DFT results

At the r2SCAN+D4 level, a neutral Te vacancy (site 5 of 5) in Cd4Hg3Se2Te5 (P1) (28-atom cell, from the pure elements) shows a formation enthalpy of 1.53 eV.
According to BEEF-vdW, WAlO₄ (P2₁/c, monoclinic) has a density of states within about 0.4 eV of the Fermi energy of 0.473 states/eV per atom.
At the DFT (PBEsol) level, a (110) film of MgYPt2 (about 7 Å thick, with Cd for the outermost Mg) shows a density of states within about 0.2 eV of the Fermi energy of 0.271 states/eV per atom.
According to DFT (r2SCAN), a neutral Sn-on-Pt antisite (site 2 of 2) in La5Pt2Sn (Fmmm) (32-atom cell, from the pure elements) has a formation enthalpy of 1.04 eV.
According to DFT (PBEsol), a neutral Pd vacancy (site 1 of 4) in LaPd9In2 (P4/mmm) (24-atom cell) has a density of states within about 0.4 eV of the Fermi energy of 0.670 states/eV per atom.
According to hybrid DFT (HSE06), a (110) film of LiCl (~12 Å thick, outermost Li replaced by Cu) has a calculated direct band gap of 4.426 eV.
At the rVV10 level, a neutral vacant Hf site (next to 6 Te) in HfZrSe₂Te₂ (P3m1, trigonal) (cell size N_atoms = 48) (remark: doubtful: the cell, or its vacuum, may be too small for this result) shows a mean outward displacement of first-shell atoms from the defect site of 0.002 Å and a maximum host-atom displacement Δr_max of 0.440 Å.
At the DFT (PBEsol) level, the (11-20) surface of CsPrS₂ (R-3m, rhombohedral) (thickness t = 8.4 Å) shows a net spin moment of 0.50 μB/atom.
According to rev-vdW-DF2, Cu2MoTe4 (P-42m) has a mean atomic volume of 28.0 Å3/atom.
According to HISS+SOC, the (010) surface of In₂PSb (Cm, monoclinic) (thickness t = 8.8 Å) (remark: doubtful: it includes the strain energy of another functional's geometry) has a surface formation energy of 0.55 J/m².
At the DFT (r2SCAN) level, Mn on the Mg site in MgLaPt₂Al₂ (P-3m1, trigonal) (substituted fraction x = 1/6) shows a lattice parameter a of 4.373 Å, a cell length c of 7.119 Å, an average nearest-neighbor distance at the 12-coordinate dopant site of 2.843 Å and a relative change in volume per atom of -0.593 %.
According to DFT (PBEsol), a neutral vacant Sr site in SrMoF₆ (Fm-3m, cubic) (cell size N_atoms = 32) has a spin polarization ratio near the Fermi energy of 95.24 %, a cell spin magnetic moment of 6 μB and a largest atomic spin magnetic moment of 1.241 μB.
According to DSH, Ba₃SrNb₂O₉ (P-3m1, trigonal) has a calculated widest DOS gap near the Fermi level EF of 5.731 eV and a calculated energy gap between occupied and unoccupied states of 5.731 eV.
At the MACE-MPA-0 (machine-learned potential) level, the (100) surface of CrCo5 (C2/m) (11.0 Å film) shows a surface formation energy of 2.59 J/m².
According to DFT (r2SCAN), the (010) surface of MgCdO₂ (Pmmn, orthorhombic) (thickness t = 9.0 Å) has an E_vac − E_VBM of 5.16 eV.
At the hybrid DFT (HSE06) level, the (110) surface of Sc4PdAg3 (P4/mmm) (4.7 Å film) shows a density of states within about 0.2 eV of the Fermi energy of 0.786 states/eV per atom.
At the hybrid DFT (HSE06) level, a neutral Te-on-Se antisite (site 3 of 6) in NbW₃Se₆Te₂ (Pm, monoclinic) (cell size N_atoms = 24) (remark: doubtful: the cells may differ in a second way, such as a distortion that only some of them made, so their differences needn't come from the stated change) shows a density of states within about 0.4 eV of the Fermi energy of 0.164 states/eV per atom.
According to v2-sregTM, the (010) surface of MgRh₃In₂ (Cmmm, orthorhombic) (thickness t = 13.4 Å) has a work function of 4.44 eV.
At the DFT (PBEsol) level, a (110) film of MgSbSe₂Br (thickness ≈ 11 Å, indices referred to the ordered cell, Cl substituted for the outermost Br) shows an E_vac − E_VBM of 5.73 eV.
At the sX-LDA level, the (10-10) surface of GaAl2N3 (P31m) (14.1 Å film) shows a conduction band minimum below the vacuum level of 3.08 eV.
According to DFT (LDA), ZrPd2Cu (Pmmn) (remark: doubtful: it includes the strain energy of another functional's geometry) has a formation energy per atom of -0.62 eV/atom.
At the DFT (PBEsol) level, C substituting for As (site 3 of 4) in InGa2Al3As6 (R3) (1 in 24) shows a calculated widest DOS gap near the Fermi level EF of 0.846 eV and a calculated energy gap between occupied and unoccupied states of 0.000 eV.
According to DFT (PBEsol), a neutral Sc-on-In antisite in Sc4InN3 (P63/mmc) (48-atom cell, from the pure elements) has a formation enthalpy of 1.56 eV.
At the DFT (PBEsol) level, Al on the Ge site in a sheet of GeO (Al doping level: 12.5%) (remark: doubtful) shows a conduction band minimum below the vacuum level of 3.43 eV.
According to HSE12s, the (100) surface of Sr2MnO3F (P4/nmm) (7.6 Å film) (remark: not the ground state) has a calculated bandgap energy of 2.41 eV.
At the PET-OMAD-S (machine-learned potential) level, In₅AlAs₃PSb₂ (Pm, monoclinic) shows a B0 of 51 GPa.
According to SOGGA, Pt on the Ir site (14-fold site) in Mg₂Ir₅ZnB₂ (P4/mbm, tetragonal) (substituted fraction x = 1/20) has a density of states within about 0.4 eV of the Fermi energy of 0.374 states/eV per atom.
According to r2SCAN+D3(BJ), the (010) surface of MgHg₂Te₃ (Cc, monoclinic) (thickness t = 13.7 Å) has a conduction band minimum below the vacuum level of 4.13 eV.
According to HSE12, wurtzite-derived beta-CuGaO₂ has a calculated widest DOS gap near the Fermi level EF of 1.561 eV and a calculated energy gap between occupied and unoccupied states of 1.561 eV. In experiments on it, the band gap is 1.47 eV (powder, diffuse reflectance absorption edge).
At the DFT (PBEsol) level, a neutral Te vacancy (next to 2 Mn and 4 Sn) in MnSn4Te5 (I4) (30-atom cell) (remark: not the ground state) shows a mean outward displacement of first-shell atoms from the defect site of -0.095 Å and a maximum host-atom displacement Δr_max of 0.633 Å.
At the DFT (r2SCAN) level, the (10-10) surface of AlGeO₃ (P-31m, trigonal) (thickness t = 8.4 Å) shows a conduction band minimum below the vacuum level of 3.20 eV.
According to PET-OMat-S (machine-learned potential), a neutral La vacancy in La2Ag4InGa3 (P-4m2) (30-atom cell, from the pure elements) has a formation enthalpy of 3.17 eV.